At the DFT-r2SCAN level, AlB$_2$PAs$_2$ [Imm2] (external pressure of 10 GPa) shows a calculated band gap of 0.71 eV.
At the r2SCAN+rVV10 level, tellurium dioxide [Aea2] shows a density of states within about 0.2 eV of the Fermi level of 0.026 states/eV per atom.
At the DFT-PBEsol level, Na2CdSTe [P3m1] (+3.38% shear strain between [1-100] and [0001]) (remark: without LO-TO splitting) shows a top optical phonon of 252 cm⁻¹.
At the DFT-PBEsol level, KRbSe [F-43m] shows a mean electron mass of 0.31 electron masses.
At the DFT-PBEsol level, Na$_2$LiInBr$_2$Cl$_4$ [P1] (-1.6% [100] uniaxial strain) shows an energy relative to the unstrained cell of 0.624 meV/atom and a uniaxial stress, positive in tension of -0.471 GPa.
At the DFT-PBEsol level, Cs$_2$ZnGeTe$_4$ [I-42m] shows a lowest optical phonon at the zone centre (negative if imaginary) of 36.59 cm⁻¹.
At the MACE-MPA-0 (machine-learned potential) level, Sc$_2$Co$_2$RuIr [C2/m] shows an energy of formation of -0.49 eV per atom.
According to DFT-PBEsol, RbScC$_2$S$_2$O$_4$ [P-1] has a mean electronic relative permittivity of 3.538 and a long-wavelength refractive index (mean over directions) of 1.881.
At the DFT-PBEsol level, InAl$_5$P$_3$Sb$_3$ [P3m1] shows a shear modulus (Hill average) of 30.17 GPa, a Young's modulus (Hill average) of 77.67 GPa, an elastic constant C11 of 102.2 GPa, an elastic constant C12 of 40.06 GPa, an elastic constant C13 of 34.75 GPa and an elastic constant C33 of 124.9 GPa.
At the MACE-MPA-0 (machine-learned potential) level, Mg3Sc2Ru [P4/mmm] shows an elastic constant C44 of 39.11 GPa, a Poisson's ratio (Hill average) of 0.257, a longitudinal speed of sound in a polycrystal of 5.161 km/s, a transverse speed of sound in a polycrystal of 2.951 km/s and an elastic Debye temperature of 352.1 K.
According to DFT-PBEsol, Lu$_2$Mg [P6$_3$/mmc] has a bulk modulus of 46 GPa.
At the HSE12 level, full-Heusler Co$_2$MnGa (remark: doubtful) shows a volume of 13.8 Å³ per atom.
At the rVV10 level, ZrHf$_2$S$_2$Se$_4$ [P-3m1] shows an elastic constant C13 of 11.56 GPa, an elastic constant C33 of 42.96 GPa, an elastic constant C44 of 10.56 GPa and a Poisson's ratio (Hill average) of 0.238.
At the optB86b-vdW level, TaZnAl$_2$ [I-4m2] shows a density of states within about 0.2 eV of the Fermi level of 0.349 states/eV per atom and a mean Fermi velocity of 5.438 10⁵ m/s.
At the DFT-PBEsol level, Eu3MgSe2Te2 [R3m] shows a density of states within about 0.2 eV of the Fermi level of 1.475 states/eV per atom, a spin polarisation near the Fermi level of 96.43 % and a largest spin moment on one atom of 6.831 μB.
According to DFT-PBEsol, rubidium dichloroiodide [R-3m] has an elastic Debye temperature of 121.3 K.
According to vdW-DF3-opt2, YPdZnSi$_2$ [I-4m2] (remark: doubtful: it includes the strain energy of another functional's geometry) has an energy of formation of -0.74 eV per atom.
According to DFT-HSE06, RbCa$_3$ZnPAs$_2$ [Pmm2] has a calculated smallest direct gap of 0.822 eV and a hole mass (harmonic mean over directions) of 0.802 m_e.
At the DFT-r2SCAN level, ZrTaMo2 [Fm-3m] shows an energy of formation of -0.03 eV per atom.
At the SG4 level, K$_2$CuBr [Cmcm] shows a lowest optical phonon at the zone centre (negative if imaginary) of 28.62 cm⁻¹.
According to BLYP, SrRuPb$_2$O$_6$ [R-3] has a density of states within about 0.2 eV of the Fermi level of 0.342 states/eV per atom, a spin polarisation near the Fermi level of 53.53 % and a largest spin moment on one atom of 1.321 μB.
According to DFT-r2SCAN, NaBa$_2$TlI$_6$ [R3] has a mean electron mass of 0.96 electron masses.
At the SCAN level, lithium hexafluorosilicate [P-31m] shows a mean electron mass of 0.69 electron masses.
At the HISS level, HfNi$_2$Si$_2$ [I4/mmm] shows a calculated band gap of 0.00 eV.
According to DFT-PBEsol, HfTa$_2$V$_3$C$_6$ [P4/mmm] (remark: without LO-TO splitting) has a top optical phonon of 767 cm⁻¹.
According to DFT-r2SCAN, Zr$_4$Mo$_4$Al$_3$Ga [Amm2] (ε$_{biax}$ = +2.4% in the (001) plane) has a longest distance from Ga to its first shell of neighbours of 2.864 Å and a strain normal to the (001) plane of -1.289 %.
At the DFT-PBEsol level, PbSn [R-3m] (remark: without LO-TO splitting) shows a top optical phonon of 161 cm⁻¹.
When InNbO4 (P2/c) is measured, the volume is 11.96 Å³/atom (diffraction). According to r2SCAN+D3(BJ)+SOC, indium niobate [Pnc2] has a volume of 12.1 Å³ per atom.
At the B1WC level, CsRbK$_2$BeAs$_2$ [R3m] shows a calculated smallest direct gap of 1.709 eV.
At the DFT (LDA) level, Hf2Ge [I4/mcm] shows an energy of formation of -0.73 eV per atom.
At the DFT-r2SCAN level, In$_2$AlSb$_3$ [Imm2] shows a volume of 33.1 Å³ per atom.
According to GAM, Mg$_2$In$_2$Br$_5$Cl [I4/mmm] has a shear modulus (Hill average) of 12.53 GPa, a Young's modulus (Hill average) of 32.40 GPa, a highest zone-centre vibration of the computed cell of 250.5 cm⁻¹, a Poisson's ratio (Hill average) of 0.293, a longitudinal speed of sound in a polycrystal of 3.341 km/s and a transverse speed of sound in a polycrystal of 1.809 km/s.